First-principles data

bare Ru(0001), RuO4 adsorbed on a full inhibitor layer of C6H6 (bound by C6H6 → C6H6*; 2.5 per nm²), less one molecule per cell,, 1.57 nm² cell, gas at 10 Pa | transition-state theory on r2SCAN+rVV10 (remark: not checked against measurements; with estimated vibrations) | log10 of the equilibrium fractional coverage by the intact molecule, ignoring reactions (250 °C): 0.0
cubic diamond (carbon), substitutional Cl impurity, charge +1, spin 1, about C2v symmetry, nucleus: C with 4 C at 1.52 to 1.55 Å, 2.25 Å from the atom with the most spin, mean of 4 alike | HSE06 | isotropic ¹³C hyperfine coupling a: 17.6 MHz | axial ¹³C hyperfine coupling b (A∥ = a + 2b): 1.57 MHz | net spin on the atom (in its Voronoi cell): 0.029 electrons | net s spin on the atom (in its PAW sphere): 0.005 electrons | net p spin on the atom (in its PAW sphere): 0.012 electrons
H-terminated Si(110) (apart from the reaction site), band of the bend of SiH bonded to three Si (2 modes per cell) at the reacting site before the step SiH2Cl* → SiH* + HCl(g) (at two bonded surface atoms (Ge-SiH2Cl and Ge-H)), 1.3 nm² surface cell | r2SCAN+rVV10 | harmonic wavenumber (intensity-weighted mean): 631 cm-1 | harmonic wavenumber with D in place of H: 471 cm-1
Hf-doped SrTiO₃ perovskite (1 Hf replacing Ti per 4 f.u.), P1, zero stress | r2SCAN+rVV10 (remark: not checked against measurements; its symmetry isn't settled) | mean bond length of Sr: 2.739 Å | shortest bond of Sr: 2.564 Å | effective coordination number of Sr: 10.8 | largest displacement of Sr from its ideal site: 0.11 Å | mean bond length of Hf: 2.055 Å | shortest bond of Hf: 2.047 Å
amorphous SiO₂ with 4.1 × 10¹⁴ F atoms/cm², etch step (*O)2SiF2 + HF(g) + NH3(g) → (*O)SiF3 + *OH + NH3(g) (HF breaking the Si-O back bond, with NH3 as the proton's relay), site: Si, initial bonds: F 1.56 Å, F 1.58 Å, O 1.60 Å, O 1.61 Å, bond broken: 1.61 Å, cell area: 1.45 nm² | HSE06-D3(BJ)//r2SCAN+rVV10 with a CCSD(T) cluster correction (remark: not checked against measurements; a lower adsorbed state, with the proton already passed, may exist; one patch of a glass that a learned potential made; one site of one small amorphous model; the surface is metastable, as it has a lower form) | co-adsorption energy of both molecules before reaction (negative if bound): -1.07 eV
titanium nitride (TiN) (Fm-3m, #225), Ti vacancy at the cation-centered (111) coherent twin boundary | r²SCAN (remark: not checked against measurements; the reference site may not be converged) | segregation energy (on the site nearest the fault plane, negative if bound): 0.628 eV | segregation energy (on the lowest site near the fault, negative if bound): 0.247 eV
the gas-phase reaction Ru(C2H5)Cp(CO)2 + SiH(NH2)3 → RuH(C2H5)(CO)2 + Si(NH2)3(cyclo[CHCHCHCHCH]), second reactant: a molecular model of a hydride on nitride; surface modeled: silicon nitride | transition-state theory with Eckart tunneling on PW6B95-D3(BJ)//ωB97X-D3(BJ) (remark: not checked against measurements; another of the model's groups binds in the highest saddle, which may lie too low) | log10 of the rate constant in cm³ molecule⁻¹ s⁻¹ (100 °C, high-pressure limit): -38.6 | log10 of the rate constant in cm³ molecule⁻¹ s⁻¹ (200 °C, high-pressure limit): -34.0 | log10 of the rate constant in cm³ molecule⁻¹ s⁻¹ (300 °C, high-pressure limit): -31.0 | log10 of the rate constant in cm³ molecule⁻¹ s⁻¹ (400 °C, high-pressure limit): -28.9
HfO₂(001) (monoclinic, hydroxylated, 7.6 bridging OH/nm²), band of the O-H stretch of hydrogen-bonded OH bonded to two Hf (3 modes per cell) at the reacting site before the step O-H* + HfCl4 → O-HfCl3* + HCl, 1.1 nm² surface cell | rev-vdW-DF2 | mean length of the stretching bonds: 0.995 Å
N on O's site in amorphous In-Ga-Zn oxide (In:Ga:Zn = 2:1:3), at an O site originally bonded to Ga at 1.89 Å, In at 2.09 Å, In at 2.19 Å | DD-PBE0 (remark: a learned potential made the glass; not checked against measurements, and a related check on crystals missed; a single hole may be bound too weakly; one site in one model; may include the glass's own relaxation) | effective correlation energy U: 0.06 eV
non-crystalline InGaZnO₄ formed by cooling at 3 kelvin per picosecond, O atom (bonded to 2 Ga and 1 Zn; 2.81 Å from the defect) at an O vacancy holding two H (charge +2; as one H on metal and a hydroxyl; the missing O was bonded to 1 In, 1 Ga and 2 Zn; nearest metals Ga at 1.9 Å, Zn at 2.1 Å, Zn at 2.5 Å, In at 2.6 Å and Ga at 3.5 Å) | LAK on r2SCAN geometries (remark: such values missed their lab check; a learned potential made the glass; includes a lasting rearrangement of the glass) | quadrupole coupling C_Q of ¹⁷O: 3.60 MHz
Ga,Ta co-doped antipolar orthorhombic Pbca Hf₀.₅Zr₀.₅O₂ with 3.12% Ga and 3.12% Ta on the cation sites, fully relaxed, single Hf₁₅Zr₁₅GaTaO₆₄ SQS | LDA (remark: not checked against measurements) | shortest edge of the pseudocubic cell: 4.958 Å | middle edge of the pseudocubic cell: 5.007 Å | longest edge of the pseudocubic cell: 5.179 Å
pristine (0001) facet of β-phase Si₃N₄, C atom (bonded to H and 2 C) of intact adsorbed aniline, surface coverage 0.67 nm⁻² | HSE06 ΔSCF on r2SCAN+rVV10 geometries (remark: its lab check passed, but had no case like this; the surface is metastable, as it has a lower form) | core-level C 1s binding energy (from the vacuum level of the adsorbate-free surface, calibrated to one measured line): 290.66 eV
pristine monoclinic ZrO₂(-111) slab after adding 10.5 HBr per nm² as adsorbate, 1.33 nm² supercell | HSE06//r2SCAN+rVV10 (remark: a rebuilt layer, which a real surface needn't reach) | shift of the vacuum level from the unmodified surface (against the potential deep in the slab): 1.82 eV
the reaction CHNH* → CH* + NH* on Co/Si-terminated CoSi(100) | rev-vdW-DF2 (remark: not checked against measurements) | reaction energy (each species adsorbed separately): -0.03 eV
P21/c ZrO₂ with 12.5% of the cations replaced by Y and 12.5% by Nb, fully relaxed, single Zr₂₄Y₄Nb₄O₆₄ SQS | HSE06 | mean static permittivity (at fixed strain): 20.7 | lowest principal static permittivity (at fixed strain): 16.9 | middle principal static permittivity (at fixed strain): 21.4 | highest principal static permittivity (at fixed strain): 23.8
EtOH adsorbed on bare anatase TiO2(101), associative (non-dissociative) adsorption at 0.86 nm⁻² | HSE06-D3//r2SCAN+rVV10 | adsorption energy (negative if bound): -1.18 eV
gas-phase dissociation BMe2(OtBu) → BMe2 + OtBu | r2SCAN-D4//ωB97X-D3(BJ) (remark: not checked against measurements) | bond dissociation energy at 0 K: 5.42 eV
substitutional Al on Ru sites at the Σ27 (1 -4 1)/(-11 -4 5) asymmetric grain boundary (35.4°) of CsCl-type RuAl, lowest-energy configuration found, 7.06 antisites/nm² | PBEsol + Landauer transport (remark: the same calculation in r2SCAN missed its lab check on pure metals' clean boundaries; a lower structure may exist; may depend on the cell's size) | specific resistance: 2.70 fΩ m² | mean electron reflection probability (incident from the (1 -4 1) grain): 78.0 % | mean electron reflection probability (incident from the (-11 -4 5) grain): 78.6 % | Landauer conductance per area: 0.2901 ×10¹⁵ S/m²
cubic indium oxide, Mo substitutional on In, In site with C2 symmetry, charge state +3, free-carrier scattering neglected | r2SCAN + T-matrix and Boltzmann transport (remark: this method missed its lab check on dopants that give free carriers; the defect's scattering is probably a little low) | lattice thermal conductivity at 300 K (1e17 defects/cm³): 13.4 W/(m K) | lattice thermal conductivity at 300 K (1e18 defects/cm³): 13.4 W/(m K) | lattice thermal conductivity at 300 K (1e19 defects/cm³): 13.1 W/(m K) | lattice thermal conductivity at 300 K (1e20 defects/cm³): 11.0 W/(m K) | lattice thermal conductivity at 300 K (1e21 defects/cm³): 6.35 W/(m K)
gas-phase release of a singly charged chlorine cation from HfClBr⁺ to form HfBr | ωB97M-V//ωB97X-D3(BJ) (remark: not checked against measurements) | dissociation energy at 0 K: 10.67 eV
the reaction C2H4* → CH2CH* + H* on Ni(111) | rev-vdW-DF2 | C-H distance in the transition state (breaking bond): 1.75 Å | magnitude of the transition state's imaginary frequency (rigid slab): 774 cm-1 | net Bader charge on the adsorbate in the transition state: -0.35 e | zero-point correction to the forward barrier: -0.15 eV
substitutional F at the O site in a-InGaZnO with In:Ga:Zn = 5:1:3, original O-site coordination: Ga, Zn and In at 1.79, 1.88 and 2.10 Å, respectively | HSE06 (relaxed in HSE06) (remark: a learned potential made the glass; not checked against measurements; one site in one model; includes a lasting rearrangement of the glass) | transition level below conduction band (+1/-1): -1.08 eV
Si-C bond-breaking step in wet etching of low-k OSG (modeled by the Si(OH)₃-CH₃ cluster) by aqueous F⁻, plus 3 explicit H2O, etchant conc. 1 M, proceeding associatively | PBE0-D3(BJ)/SMD//B3LYP-D4 (remark: this method missed its lab check) | Gibbs energy of the reactant complex relative to the separated reactants (25 °C): 2.6 kJ/mol | Gibbs energy of the first transition state relative to the separated reactants (Si-F forms, 25 °C): 61.4 kJ/mol | Gibbs energy of the intermediate relative to the separated reactants (adduct, 25 °C): 53.6 kJ/mol | Gibbs energy of the second transition state relative to the separated reactants (Si-C breaks and H transfer, 25 °C): 156.2 kJ/mol | Gibbs energy of the product complex relative to the separated reactants (25 °C): -57.6 kJ/mol
amorphous In-Ga-Zn oxide (In:Ga:Zn = 1:1:4), O atom (bonded to 2 Ga and 1 Zn; 2.77 Å from the defect) at an O vacancy holding two H (charge +2; as one H on metal and a hydroxyl; the missing O was bonded to 1 Ga and 2 Zn; nearest metals Ga at 1.8 Å, Zn at 1.9 Å, Zn at 2.9 Å, Ga at 3.3 Å and Zn at 3.4 Å) | r²SCAN (remark: such values missed their lab check; a learned potential made the glass) | quadrupole coupling C_Q of ¹⁷O: 5.01 MHz | field-gradient asymmetry η: 0.05
HNEtMe adsorbed on Ir(111), with a quarter layer of O in fcc hollows (2×2), associative (non-dissociative) adsorption at 0.98 nm⁻² | vdW-DF2 (remark: not checked against measurements) | adsorption energy (negative if bound): -1.19 eV
α-zinc diphosphide | optB88-vdW//rev-vdW-DF2 (remark: on a k-mesh that can miss the band edges) | computed band gap: 1.4 eV; vs experiment: band gap 2.18 eV (single crystal, 293 K)
V_O+H complex in a-InGaO with In:Ga = 3:1 | HSE06 (remark: a learned potential made the glass; not checked against measurements; in r2SCAN it would probably ionise first at some sites) | standard deviation over sites of the lowest single-hop barrier (charge +1, from H on metal to a hydroxyl): 0.36 eV | standard deviation over sites of the lowest single-hop barrier (charge +1, H moves among the metals): 0.54 eV
pseudomorphic Nb on Pt(111), 3 monolayers | r2SCAN+rVV10 (remark: the slab's magnetism may be an artefact) | work function: 5.06 eV | shortest distance from the first layer to substrate Pt: 2.75 Å | Bader charge per atom of the first layer: 0.48 e | magnitude of the top layer's Hirshfeld spin moment per atom: 0.00 μB | top layer's d-band centre relative to the Fermi level: 0.83 eV
Zn in bcc Mo at the Σ = 3 symmetric tilt boundary, GB plane (111), rotation axis [1-10], area per solute atom of 0.69 nm² | r²SCAN (remark: this method missed its lab check) | segregation energy from a substitutional site in bulk Mo (negative if bound) (most stable site): -0.61 eV
ZrO₂:K (Pca2₁, 6.25% cation-site substitution, 4.69% of O sites vacant for charge balance), zero stress, single Zr₃₀K₂O₆₁ SQS, single domain, axis 1 ∥ long axis, axis 3 ∥ P (fluorite reference) | r²SCAN (remark: not checked against measurements; a more distorted form of the stress-free polar phase is lower) | elastic constant C11: 320 GPa | elastic constant C22: 311 GPa | elastic constant C33: 321 GPa | elastic constant C23: 109 GPa | elastic constant C13: 99 GPa | elastic constant C12: 122 GPa
NH/NiAl(100) adlayer system with Al termination, supercell area of 1.0 nm² | r2SCAN+rVV10//rev-vdW-DF2 (remark: not checked against measurements; the surface itself rearranges; lies above a mixture of thinner and denser layers in rev-vdW-DF2; may be far too high, as forms that rebuild the surface were set aside) | mean formation energy per adsorbate (10.0 per nm², against NH3(g) and H2(g)): -1.09 eV
(11-27)[1-100] symmetric tilt grain boundary in hcp Hf | RPBE (remark: the same calculation in r2SCAN missed its lab check; may depend on the cell's size) | grain boundary energy: 0.897 J/m²